1. wurtzite BeO (P6$_{3}$mc, No. 186), -1% uniaxial strain along [11-20]: HSE06 computed energy gap 9.59 eV [experiment: unstrained BeO (P63mc): band gap 10.6 eV]
2. GaIr$_{3}$Gd$_{2}$ (R$\bar{3}$m, No. 166): HSE06 computed energy gap 0.00 eV
3. WMoSi4C6 (P3m1): HSE12s computed energy gap 0.00 eV
4. AgInSn (P2/m): HSE06 computed energy gap 0.00 eV
5. MgZn2Sn2Se5 (R3m): HSE06 computed energy gap 0.00 eV
6. VH$_{4}$O$_{2}$BrCl (Cm, No. 8): PBEsol (remark: not the ground state) computed energy gap 0.78 eV
7. NaF (P63/mmc): TASK computed energy gap 9.54 eV [experiment: NaF (Fm-3m): band gap 11.5 eV (approximate value)]
8. CuAg$_{2}$Nb (P4/mmm, No. 123): HISS computed energy gap 0.00 eV
9. Al3B3As4Sb2 (P3m1), +1.5% biaxial strain in the (0001) plane: r2SCAN+SOC computed energy gap 0.00 eV
10. GaHf$_{2}$O (R3m, No. 160), on the lattice of Ti2GaO: HISS computed energy gap 0.00 eV
11. K$_{2}$CsAs (Fm$\bar{3}$m, No. 225): HSEsol computed energy gap 1.45 eV
12. SnB2O3H2 (P31m), on the lattice of SnB2O3F2: HSE06 computed energy gap 3.57 eV
13. Zn2PdNi (P4/mmm): HISS computed energy gap 0.00 eV
14. rocksalt CaO, +5.4% shear strain between [110] and [001]: WC computed energy gap 3.45 eV [experiment: unstrained CaO (Fm-3m): band gap 6.9 eV (direct, from optical data)]
15. RhPdZnAl (P4mm): HISS computed energy gap 0.00 eV
16. Ga$_{2}$InP$_{3}$ (Cmc2$_{1}$, No. 36): revM06 computed energy gap 3.40 eV
17. AlTaZrC (Cm, No. 8): r2SCAN+SOC computed energy gap 0.00 eV
18. BiLi$_{2}$NaI$_{6}$ (R3, No. 146), +1.5% biaxial strain in the (0001) plane: LDA computed energy gap 2.49 eV
19. IrTaGe (P$\bar{6}$m2, No. 187), on the lattice of HfIrGe: optB88-vdW computed energy gap 0.00 eV [experiment: unstrained IrTaGe (cubic half-Heusler (LiAlSi-type), F-43m): band gap 1.64 eV (ceramic, 300 K, UV-vis diffuse reflectance)]
20. Ag$_{3}$Cu$_{5}$ (Amm2, No. 38): LDA computed energy gap 0.00 eV
21. Ag$_{3}$AsSe$_{4}$ (P$\bar{4}$3m, No. 215): HISS (remark: doubtful) computed energy gap 0.80 eV
22. HgSc2Se4 (P-42m): HSE06 computed energy gap 1.89 eV
23. LuTiNO2 (I212121), on the lattice of LaTiNO2: PBEsol computed energy gap 1.37 eV
24. Mo$_{3}$Ti (P4/mmm, No. 123): SG4 computed energy gap 0.00 eV